Computed values

Q: What does HSE06 give for rhombohedral BaGe7P12 [R-3, rhombohedral]?
A: The calculated electronic band gap is 1.6 eV.
As measured, it has a band gap of 1.6 eV (powder, diffuse reflectance).

Q: What does the RPA on the volume (on r²SCAN's orbitals) give for RbH3P2O6 [P-1]?
A: The V0 (RPA) is 13.04 Å3/atom.

Q: What does r²SCAN+U give for Ba3Cr2O8 [C2]?
A: The net spin moment is 0.2 Bohr magnetons per atom.

Task: estimate the r²SCAN+rVV10 result for the (023) surface of Ho4InSe2 [Cmcm].
Answer: E_vac − EF 3.3 eV

Q: What does G0W0@HSE06 give for triclinic AgVAs2S6 [P1, triclinic]?
A: The G0W0/HSE06 lowest spin-allowed direct bandgap is 2.07 eV, the spin splitting of the conduction band edge (HSE06+G0W0) is 0.54 eV, the Eg (G0W0/HSE06) is 1.98 eV and the valence band edge spin splitting (HSE06+G0W0) is 0.12 eV.

Task: estimate the r2SCAN result for trigonal SnV2O6 [P-31m, trigonal].
Answer: formation energy per atom -2.3 eV per atom

Q: What does r2SCAN give for the orthorhombic calcium hafnate(001) surface?
A: The γ_surf is 1.4 J m⁻².

Task: estimate the r2SCAN result for Al3BC [P63/mmc].
Answer: density ρ 2.85 g cm⁻³, ΔE vs. competing phases 8 meV atom⁻¹ and energy of cohesion 5.11 eV per atom

Q: What does AFQMC on cohesion (with the RPA's size correction) give for tetragonal CdBeSi2N4 [I-4, tetragonal]?
A: The AFQMC atomization energy per atom is 5.111 eV per atom and the relative correlation contribution to the cohesive energy is 41 %.

Q: What does HSE06 give for monoclinic Mg2ZnS3 [Cc, monoclinic]?
A: The calculated electronic band gap is 4.1 eV.

Q: What does HSE06 give for Hf2TiO6 [Pbcn]?
A: The calculated smallest direct band-gap energy Eg,dir is 5.15 eV.

Q: What does r2SCAN give for orthorhombic Ti4NbIn3 [Cmmm, orthorhombic]?
A: The compression modulus is 120 GPa.

Task: estimate the r2SCAN result for hexagonal Fe3Sn.
Answer: compression modulus 116 GPa

Task: estimate the r²SCAN+D4 result for C12TeF10 [P21].
Answer: formation energy per atom -0.7 eV per atom

Q: What does r²SCAN+rVV10 give for the monoclinic NdCI(001) surface [C2/m, monoclinic]?
A: The E_vac − EF is 4.7 eV.

Q: What does r2SCAN give for CaNbF6 [R-3m] (remark: the magnetic order is undecided)?
A: The net spin moment is 0.1 Bohr magnetons per atom.